Ba3Sn2S7 (P21/c): calculated and measured properties

Volume. Calculations give 28.77 Å³/atom with r²SCAN+rVV10. Experiment gives 28.70 Å³/atom (diffraction).

Density. Calculations give 4.2 g/cm³ with r²SCAN+rVV10. In the lab it is 4.21 g/cm³ (monoclinic, calculated from lattice parameters, X-ray).